{"formula": "Co11 Pb5", "sg": "Pm3̄m, No. 221", "xc": "LDA", "average volume per atom [A^3/atom]": 13.7}
{"formula": "Bi3 Cu1 O6", "sg": "P2/m, No. 10", "xc": "GGA-PBEsol", "average volume per atom [A^3/atom]": 14.3}
{"formula": "Al3 P2 Sb1", "sg": "Imm2, No. 44", "xc": "PET-OMat-S (machine-learned potential)", "average volume per atom [A^3/atom]": 23.6}
{"formula": "La1 O1 Sn1", "sg": "P4/nmm, No. 129", "xc": "r²SCAN", "average volume per atom [A^3/atom]": 23.5}
{"formula": "As1 Ba1 Li2 P1", "sg": "Fmm2, No. 42", "xc": "LDA", "average volume per atom [A^3/atom]": 19.7}
{"formula": "Al3 Hf3 Pd1 Rh2", "sg": "P6̄2m, No. 189", "xc": "PET-OMat-S (machine-learned potential)", "average volume per atom [A^3/atom]": 17.2}
{"formula": "Hf5 In1", "sg": "P4/mmm, No. 123", "xc": "PET-OMat-S (machine-learned potential)", "average volume per atom [A^3/atom]": 22.4}
{"formula": "Cu3AlGa2Te6", "sg": "P31m", "xc": "rev-vdW-DF2", "average volume per atom [A^3/atom]": 28.7}
{"formula": "Ag1 B1 Se2", "sg": "I4̄2d, No. 122", "xc": "HSE", "average volume per atom [A^3/atom]": 19.1}
{"formula": "Cl1 Co1 H1 O1", "sg": "P6₃mc, No. 186", "xc": "GGA-PBEsol", "average volume per atom [A^3/atom]": 12.0}
{"formula": "As8 Ge1 Si3 Zn4", "sg": "C2, No. 5", "xc": "r²SCAN", "average volume per atom [A^3/atom]": 21.9}
{"formula": "Li2SnPb3Cl10", "sg": "P1", "xc": "MACE-MPA-0 (machine-learned potential)", "remark": "doubtful: it relaxed to a cell whose proportions differ from the given one's by over 8%", "average volume per atom [A^3/atom]": 30.9}
{"formula": "C15 EuPt₂", "xc": "MACE-MPA-0 (machine-learned potential)", "average volume per atom [A^3/atom]": 19.8, "measured": "volume 19.25 Å³/atom (diffraction)"}
{"formula": "Fe2 S2 Se1 Te1", "sg": "Pm, No. 6", "xc": "GGA-PBEsol", "average volume per atom [A^3/atom]": 15.9}
{"formula": "ZrTiZnSi", "sg": "F222", "xc": "GGA-PBEsol", "average volume per atom [A^3/atom]": 15.9}
{"formula": "Ge3 Pb1 S8 Se2 Sn8 Te2", "sg": "Cm, No. 8", "xc": "GGA-PBEsol", "average volume per atom [A^3/atom]": 24.6}
{"formula": "Cd1 Hg1 Te2", "sg": "I4̄2d, No. 122", "xc": "r²SCAN", "average volume per atom [A^3/atom]": 35.4}
{"formula": "Ag4 Al3 In1 Se8", "sg": "C2, No. 5", "xc": "r²SCAN", "average volume per atom [A^3/atom]": 25.4}
{"formula": "Ag1 Mg1 Pd1 Zn1", "sg": "Pmmm, No. 47", "xc": "HSE", "remark": "doubtful: it relaxed to a cell whose proportions differ from the given one's by over 8%", "average volume per atom [A^3/atom]": 16.0}
{"formula": "As1 Cs1 H1", "sg": "C2/m, No. 12", "xc": "GGA-PBEsol", "average volume per atom [A^3/atom]": 27.4}
{"formula": "SrAgAlGa5", "sg": "P4mm", "xc": "HSE", "average volume per atom [A^3/atom]": 20.8}
{"formula": "TiMo2RuN4", "sg": "P-3m1", "xc": "r2SCAN+D3(BJ)-ATM", "average volume per atom [A^3/atom]": 9.8}
{"formula": "Au4 In8 Ti3 Zr1", "sg": "I4/mmm, No. 139", "xc": "r²SCAN", "average volume per atom [A^3/atom]": 19.6}
{"formula": "Al2 Ga3 P3 Sb2", "sg": "Imm2, No. 44", "xc": "SevenNet-0 (machine-learned potential)", "average volume per atom [A^3/atom]": 23.8}
{"formula": "Ni5 Sc4 Zr1", "sg": "P4/mmm, No. 123", "xc": "r2SCAN+rVV10", "average volume per atom [A^3/atom]": 15.6}
{"formula": "B2 Fe1 Os2 Zr1", "sg": "Cmmm, No. 65", "xc": "GGA-PBEsol", "average volume per atom [A^3/atom]": 11.9}
{"formula": "Ba2MgO3", "sg": "C2/c", "xc": "MACE-MPA-0 (machine-learned potential)", "average volume per atom [A^3/atom]": 18.5}
{"formula": "cubic potassium hexabromoiridate(IV)", "xc": "GGA-PBEsol", "average volume per atom [A^3/atom]": 29.1}
{"formula": "Ag16 Bi1 Ca4 Sb3", "sg": "P4̄3m, No. 215", "xc": "r²SCAN", "average volume per atom [A^3/atom]": 21.1}
{"formula": "SrPS4", "sg": "P-1", "xc": "r²SCAN", "average volume per atom [A^3/atom]": 25.7}
{"formula": "Cs1 Cu1 Na1 P1", "sg": "P2₁/m, No. 11", "xc": "LDA", "average volume per atom [A^3/atom]": 26.1}
{"formula": "Hf1 Ir2 W2 Zr1", "sg": "Imm2, No. 44", "xc": "MS-B86bl", "average volume per atom [A^3/atom]": 17.3}